First-principles data

Compound, Symmetry, System, Method, Remark, Result, measured
AgCo4Ti5, P4/mmm, -, EAM (force field), doubtful: it relaxed to a cell whose proportions differ from the given one's by over 8%, bulk modulus B 129 GPa, -
Cr3FeNb2, R-3m, -, MACE-MPA-0 (machine-learned potential), -, VRH shear modulus G 67.60 GPa; polycrystalline Young's modulus (Hill) 180.4 GPa; second-order elastic constant C11 271.8 GPa; second-order elastic constant C12 146.5 GPa; second-order elastic constant C13 126.0 GPa; second-order elastic constant C33 289.9 GPa, -
Ge3In4Sr, P4/mmm, -, revTPSS, -, density of states within about 0.2 eV of the Fermi energy 0.419 states/eV per atom, -
Be3CdHg3S7, R3m, +1% axial strain along [0001] at fixed cross-section, HSE06, -, calculated bandgap energy 1.13 eV, -
CoRhCl6, R-3, at 12 GPa, r2SCAN, doubtful, calculated bandgap energy 0.49 eV, -
Hf4Ru5Zn, P4/mmm, -, PBEsol+DMFT, -, long-time d-shell moment in the paramagnet (maximum over sites) 0.081 μB; highest instantaneous on-site magnetic moment of the d electrons 1.450 μB; quasiparticle mass enhancement 1/Z 1.103, -
S2Sb2Se, R-3m, -, r²SCAN+D3(BJ), -, bulk modulus B 37 GPa, -
Ge4Lu3Sc, Cm, +2% (010) biaxial strain, PBEsol, -, density of states within about 0.2 eV of the Fermi energy 0.443 states/eV per atom; strain energy 9.406 meV atom⁻¹; mean in-plane stress σ∥ (positive = tensile) 3.614 GPa, -
Mn6SiC2F6, P-31m, -, rev-vdW-DF2, doubtful, heat of formation -1.11 eV atom⁻¹, -
C18H12, C2/c, at 0.5 GPa, HSE06+D3, -, unit-cell parameter a 22.37 Å; lattice constant b 5.947 Å; c 8.301 Å; density 1.381 g/cc; mean distance to the closest neighbouring atom 1.147 Å; distance from carbon to the closest atom in its first coordination shell 1.079 Å, "C18H12 (C2/c): b = 6.205 Å (synchrotron powder X-ray diffraction, on the paper's own axes)"
L12 InNi3, -, [001]–[110] shear strain: +3%, PBEsol, -, density of states within about 0.2 eV of the Fermi energy 1.038 states/eV per atom; avg. Fermi velocity vF 2.299 10⁵ m/s; spin polarization around the Fermi energy -45.80 %; largest atomic spin magnetic moment 0.247 μB; strain energy 3.760 meV atom⁻¹; shear stress τ 3.217 GPa, -
C4H9Cl2F3O3PSSb, P2_1/c, -, vdW-DF-cx, doubtful: it includes the strain energy of another functional's geometry, heat of formation -0.73 eV atom⁻¹, -
AgAuSc, P4/mmm, -, PBEsol, without LO-TO splitting, highest Γ-point phonon frequency 231 cm⁻¹, -
IrNi2PtSc2, P-1, -, PBEsol, -, density of states within about 0.4 eV of the Fermi energy 0.878 states/eV per atom; energy relative to the C2/m ordering 0.156 meV atom⁻¹, -
CrNbPt14, P-1, -, r2SCAN, -, density of states within about 0.4 eV of the Fermi energy 0.987 states/eV per atom; spin polarization around the Fermi energy 16.47 %; largest atomic spin magnetic moment 3.055 μB, -
CdMn8Ta3, P3m1, -, HSE06, -, calculated bandgap energy 0.00 eV, -
BaLu2O5Pd, P4/mbm, -, SevenNet-0 (machine-learned potential), -, VRH shear modulus G 63.31 GPa; polycrystalline Young's modulus (Hill) 166.4 GPa; second-order elastic constant C11 201.6 GPa; second-order elastic constant C12 126.2 GPa; second-order elastic constant C13 95.52 GPa; second-order elastic constant C33 323.0 GPa, -
BrF2Na, R-3m, -3.6% (0001) biaxial strain, WC, -, mean atomic volume 17.8 Å³ per atom, -
KNaSe, P4/nmm, -, MACE-MPA-0 (machine-learned potential), -, heat of formation -1.12 eV atom⁻¹, -
BaFeGeO6, P312, -, r2SCAN, -, heat of formation -1.75 eV atom⁻¹, -
Mg2N3W, C2/c, -, r2SCAN, -, density of states within about 0.4 eV of the Fermi energy 0.132 states/eV per atom, -
IrGe4, P3121, -, HISS, -, mean atomic volume 17.1 Å³ per atom, -
BaTiO3, Amm2, +3% shear strain between [010] and [100], HSE06, -, calculated bandgap energy 3.86 eV, "unstrained BaTiO3 (phase not stated): band gap 3.41 eV (polycrystal, thermal gap extrapolated to 0 K from high-temperature redox enthalpies, high-temperature equilibrium conductivity)"
C14H16Cu2N8S4, P-1, external pressure of 1 GPa, MN15, -, total magnetic moment per atom 0.05 Bohr magnetons per atom, -
GeSeSnTe, P2_1/m, -, LDA, -, directional harmonic mean hole mass ⟨1/mh*⟩⁻¹ 0.295 m0, -
HgSSe2Te3Zn5, Pm, -, PET-OMat-S (machine-learned potential), -, VRH shear modulus G 21.66 GPa; polycrystalline Young's modulus (Hill) 56.31 GPa; Poisson's ratio νH in the Hill approximation 0.300; vL (polycrystal) 3.666 km s⁻¹; polycrystalline transverse sound velocity 1.960 km s⁻¹; Debye temperature from elastic constants 217.2 K, -
HIrS2, Pmn2_1, -, optB88-vdW, -, directional harmonic mean hole mass ⟨1/mh*⟩⁻¹ 0.273 m0, -
B2PbS4, I422, lattice fixed to that of PbB2Se4, PBEsol, -, directional harmonic mean hole mass ⟨1/mh*⟩⁻¹ 0.529 m0; second-order elastic constant C11 38.15 GPa; second-order elastic constant C12 19.10 GPa; second-order elastic constant C13 0.60 GPa; second-order elastic constant C33 151.4 GPa, -
Cu2N2Ti, P-3m1, -, r2SCAN, -, density of states within about 0.2 eV of the Fermi energy 0.183 states/eV per atom, -
H11NO2Si4Te, Pmn2_1, -, HSE06+D3(BJ), doubtful: it includes the strain energy of another functional's geometry, heat of formation -0.02 eV atom⁻¹, -
LiSbSe2, R-3m, -, LDA, without LO-TO splitting, highest Γ-point phonon frequency 269 cm⁻¹, -
C34H44, P-1, at 1 GPa, BEEF-vdW, -, CBM effective mass 4.15 m0, -